Simulation summary

BaFeO4 (space group I41/a) was studied in r²SCAN, where its E_f equals -1.86 eV/atom. Within r2SCANh, hexagonal BeWN2 (space group P63mc, #186) is found to have an E_f of -0.91 eV/atom. Within HSE, tetragonal Eu2AlSiO6 (space group P4/mmm, #123) is found to have an E_f of -3.01 eV/atom. Within r2SCAN+rVV10, monoclinic Be2CrF6 (space group C2/c, #15) is found to have an E_f of -3.23 eV/atom. half-Heusler TiPtSn was studied in r²SCAN, where its E_f equals -0.94 eV/atom. Within r²SCAN, La3FeSb5 (space group P63/mcm) is found to have an E_f of -0.92 eV/atom. monoclinic Sc2B3C7 (space group Pm, #6) was studied in GGA-PBE, where its E_f equals -0.25 eV/atom. Within r²SCAN, orthorhombic barium yttrium oxide (BaY2O4) (space group Cmcm, #63) is found to have an E_f of -3.54 eV/atom. Within r2SCAN+rVV10, triclinic Pb3C12ClF5 (space group P1, #1) is found to have an E_f of -1.00 eV/atom. Within rev-vdW-DF2, tetragonal ordered AuI0.5Cl0.5 (space group I41md, #109) is found to have an E_f of -0.12 eV/atom. Within r2SCAN+rVV10, tetragonal MgZn2P2 (space group P42/nmc, #137) is found to have an E_f of -0.42 eV/atom. monoclinic MnVO4 (space group P2/c, #13) was studied in r²SCAN, where its E_f equals -2.31 eV/atom. LiPt (space group P-6m2) was studied in r²SCAN, where its E_f equals -0.64 eV/atom. Within GGA-PBE, monoclinic SiB2O5 (space group C2, #5) is found to have an E_f of -2.51 eV/atom. Within r²SCAN, tetragonal Sr5MnO7 (space group P4/mmm, #123) is found to have an E_f of -2.86 eV/atom. alpha-quartz-type aluminum phosphate was studied in r²SCAN, where its E_f equals -2.86 eV/atom. Experiment gives it a formation enthalpy of -1734 kJ/mol, or -2.995 eV/atom (298.15 K, HF solution calorimetry of Juza et al.). Within r2SCAN+D4, CdZn(OH)4 (space group Pm) is found to have an E_f of -1.20 eV/atom. cubic lead zinc tungstate (Pb2ZnWO6) (space group Fm-3m, #225) was studied in r²SCAN, where its E_f equals -1.77 eV/atom. Within rev-vdW-DF2, Mg2ZrBr6 (space group P3m1) is found to have an E_f of -1.46 eV/atom. Within r2SCAN+rVV10, orthorhombic ordered InTe0.5S0.5 (space group Pmmn, #59) is found to have an E_f of -0.54 eV/atom. Within r2SCANh, tetragonal zinc indium sulfide (ZnIn2S4) (space group I-4, #82) is found to have an E_f of -0.85 eV/atom. triclinic Na2Fe5O8 (space group P1, #1) was studied in r²SCAN, where its E_f equals -1.64 eV/atom. Within r²SCAN, CaGeIrO5 (space group C2/c) is found to have an E_f of -1.89 eV/atom. trigonal Cs2PbSnI6 (space group P312, #149) was studied in HSE, where its E_f equals -1.03 eV/atom.